First-principles data

orthorhombic RhLi3O4 (space group Cmmm) / DFT (PBEsol) (remark: not the ground state) / net magnetization: 0.24 μ_B/atom
cubic CoMn2Ge (space group F-43m), -3% (001) biaxial strain, out-of-plane dimension fixed / DFT (PBEsol) / net magnetization: 0.75 μ_B/atom; vs expt.: unstrained CoMn2Ge (F-43m): saturation moment per atom 0.7475 μB (polycrystal, 5 K, SQUID)
tetragonal Ni4Pt (space group I4/m), -4.5% uniaxial strain parallel to [110] / BLYP / net magnetization: 0.56 μ_B/atom
hexagonal FeGe, -1.2% uniaxial strain parallel to [1-100] / PBEsol+SOC / net magnetization: 0.69 μ_B/atom; vs expt.: unstrained FeGe (B20, P213): saturation moment per atom 0.5 μB (bulk, field-saturated helimagnet)
tetragonal Au2FeSb (space group I4/mmm) / DFT (r2SCAN) (remark: not the ground state) / net magnetization: 0.79 μ_B/atom
L21 FeCo2Si / hybrid DFT (HSE06) / net magnetization: 1.50 μ_B/atom; vs expt.: saturation moment per atom 1.492 μB (L2_1 Heusler, 5 K, SQUID magnetometry)
monoclinic VMgO2 (space group C2/m), ε = +2% along [100], all other strain components zero / DFT (PBEsol) / net magnetization: 0.00 μ_B/atom
trigonal Pd2MnO6 (space group P-31m) / r²SCAN+rVV10+SOC / net magnetization: 0.33 μ_B/atom
cubic GaMn (space group P2_13) / HISS / net magnetization: 2.08 μ_B/atom
rhombohedral CoY6O12 (space group R-3) / DFT (PBEsol) / net magnetization: 0.16 μ_B/atom
tetragonal VRb2F4 (space group I4/mmm) / DFT-LDA / net magnetization: 0.00 μ_B/atom
CuCdZnO3 (space group P-3m1) / DFT-LDA / net magnetization: 0.17 μ_B/atom
L12 Fe3Ge / DFT-LDA / net magnetization: 1.46 μ_B/atom; vs expt.: saturation moment per atom 1.65 μB (cubic)
hexagonal NiPtCo4 (space group P6/mmm), at 3 GPa / MS-B86bl / net magnetization: 1.47 μ_B/atom
trigonal ZnCoCa2O2Se2 (space group P3m1) / DFT-LDA (remark: not the ground state) / net magnetization: 0.34 μ_B/atom
ScCo2Hf (space group Fm-3m) / v2-sregTM / net magnetization: 0.29 μ_B/atom
cubic SnCoSm3 (space group Pm-3m), lattice fixed to that of La3CoSn / DFT (r2SCAN) (remark: doubtful) / net magnetization: 3.40 μ_B/atom
PbCrF6 (space group R-3) / vdW-DF-C09 / net magnetization: 0.25 μ_B/atom
monoclinic Cu2VYTe4 (space group P2/m) / hybrid DFT (HSE06) / net magnetization: 0.25 μ_B/atom
monoclinic Co5Ni (space group P2/m), lattice fixed to that of NiCu5 / DFT (PBEsol) / net magnetization: 1.50 μ_B/atom
orthorhombic GaZn3Mn4Si4 (space group Amm2), lattice fixed to that of Mn4Zn3GaGe4 / DFT (PBEsol) / net magnetization: 0.64 μ_B/atom
tetragonal SnAg2CoSe4 (space group I-4) / hybrid DFT (HSE06) (remark: not the ground state) / net magnetization: 0.38 μ_B/atom
tetragonal V3NbY4Si4 (space group I-42m) / DFT (r2SCAN) (remark: doubtful: two programs disagree under PBEsol) / net magnetization: 0.26 μ_B/atom
ilmenite-type MnNaCl3, +1.5% (11-20) biaxial strain / r²SCAN+rVV10 / net magnetization: 1.00 μ_B/atom
cubic ZrNiF6 (space group Fm-3m), +0.75% (001) biaxial strain / PBE0-1/3 / net magnetization: 0.25 μ_B/atom
rutile-type CrO2 / PBEsol+U (remark: not the ground state) / net magnetization: 0.00 μ_B/atom; vs expt.: saturation moment per atom 0.69 μB (low-temperature saturation value)
trigonal Pb2Mn3Sc (space group P-3m1) / DFT (PBEsol) (remark: not the ground state) / net magnetization: 1.03 μ_B/atom
cubic Cu3Cr (space group Fm-3m) / DFT (r2SCAN) (remark: not the ground state) / net magnetization: 0.96 μ_B/atom
L12 Ni3Pt, -2% (110) biaxial strain / DFT-LDA / net magnetization: 0.41 μ_B/atom; vs expt.: unstrained Ni3Pt (Cu3Au type, Pm-3m): saturation moment per atom 0.415 μB (0 K, ordered state)
hexagonal MnP2 (space group P6/mmm) / MN15-L (remark: not the ground state) / net magnetization: 0.00 μ_B/atom
cubic ordered TiGa0.5Al0.5 (space group Fm-3m), lattice fixed to that of Sc2GaAl / AM05+SOC / net magnetization: 0.19 μ_B/atom
IrPdO4 (space group Cmmm), +0.75% biaxial strain in the (001) plane / AM05 / net magnetization: 0.00 μ_B/atom